Computed values

[DFT-PBE] Ga3P2As (space group Imm2): theoretical lowest direct bandgap = 1.424 eV
[DFT-PBE] tungsten disulfide (space group P6₃/mmc): theoretical lowest direct bandgap = 1.829 eV [experimental value: smallest direct gap = 1.98 eV (300 K, A exciton transition energy, exciton binding not added)]
[DFT-r2SCAN] (010) PZT 50/50 surface (space group Amm2), film 4.0 angstroms in thickness: theoretical lowest direct bandgap = 1.768 eV
[HSE06@PBE] (101̄0) magnesium telluride surface (space group P6₃mc), film 7.9 angstroms in thickness: theoretical lowest direct bandgap = 2.913 eV [experimental value: bulk MgTe (F-43m): band gap = 3.5 eV (quoted in the Experimental column of Table 1)]
[DFT-PBE] SnGeSeTe (space group Cm), (010) surface, 10.4 Å film: theoretical lowest direct bandgap = 0.585 eV
[PBE+D3(BJ)] Sb2STe2 (space group C2/m), sheet, 1 layer: theoretical lowest direct bandgap = 0.843 eV
[B3LYP] In3P2As (space group P3m1): theoretical lowest direct bandgap = 1.132 eV
[rev-vdW-DF2] beta-Si3N4 (space group P63/m): theoretical lowest direct bandgap = 4.545 eV [experimental value: Si3N4 (cubic spinel, Fd-3m): band gap = 4.8 eV (powder, soft X-ray absorption and emission spectroscopy)]
[HSE06+D3(BJ)] gallium aluminum phosphide (Ga₃Al₂P₅) (space group R3m), (112̄0)-oriented surface, film 5.8 angstroms in thickness: theoretical lowest direct bandgap = 1.246 eV
[PBE+D3(BJ)] (100) BAl₂As₂Sb surface (space group Imm2), film 3.9 angstroms in thickness: theoretical lowest direct bandgap = 1.638 eV
[DFT-r2SCAN] sodium lithium gallium telluride (NaLiGa₂Te₄) (space group I4̄), (100)-oriented surface, film 6.8 angstroms in thickness: theoretical lowest direct bandgap = 1.603 eV
[HSE06@PBE] RbSrCO3F, (11-20) film, about 8 Å thick: theoretical lowest direct bandgap = 5.237 eV
[PBE+D3(BJ)] magnesium cadmium telluride (MgCdTe₂) (space group I4̄2d), (110)-oriented surface, film 11.4 angstroms in thickness: theoretical lowest direct bandgap = 1.942 eV
[PBE+D3(BJ)] Sb2Cl3I3 (space group P31m): theoretical lowest direct bandgap = 2.207 eV
[DFT-PBE] LiSbTe₂ (space group P3̄m1): theoretical lowest direct bandgap = 0.788 eV
[DFT-HSE06] 2H-silicon carbide (space group P6₃mc): theoretical lowest direct bandgap = 5.057 eV [experimental value: SiC (cubic, F-43m): smallest direct gap = 6.0 eV (300 K)]
[DFT (LDA)] zinc-blende InSb (space group F-43m), (110) surface, 6.9 Å film: theoretical lowest direct bandgap = 0.794 eV [experimental value: bulk InSb (cubic, F-43m): band gap = 0.18 eV (300 K)]
[BLYP+D3] In₂SeS (space group R3m), nanosheet, 4-layer: theoretical lowest direct bandgap = 0.402 eV
[DFT (LDA)] GaVC2 (space group R3m), (11-20) surface, 6.5 Å film: theoretical lowest direct bandgap = 0.609 eV
[DFT-r2SCAN] (110) sphalerite zinc selenide surface, film 11.9 angstroms in thickness: theoretical lowest direct bandgap = 2.249 eV [experimental value: bulk ZnSe (F-43m): band gap = 2.7 eV (bulk)]
[DFT (LDA)] Ga₂TeSe (space group P3m1), nanosheet, 1L: theoretical lowest direct bandgap = 1.250 eV [experimental value: GaTe0.5Se0.5 (alloy, monoclinic, C2/m): band gap = 1.8 eV (nanostructure, photoluminescence)]
[DFT-PBE] GeSi5 (space group P3m1): theoretical lowest direct bandgap = 1.403 eV
[GLLB-SC] β-germanium nitride: theoretical lowest direct bandgap = 3.415 eV
[rev-vdW-DF2] thallium fluoride-I: theoretical lowest direct bandgap = 2.884 eV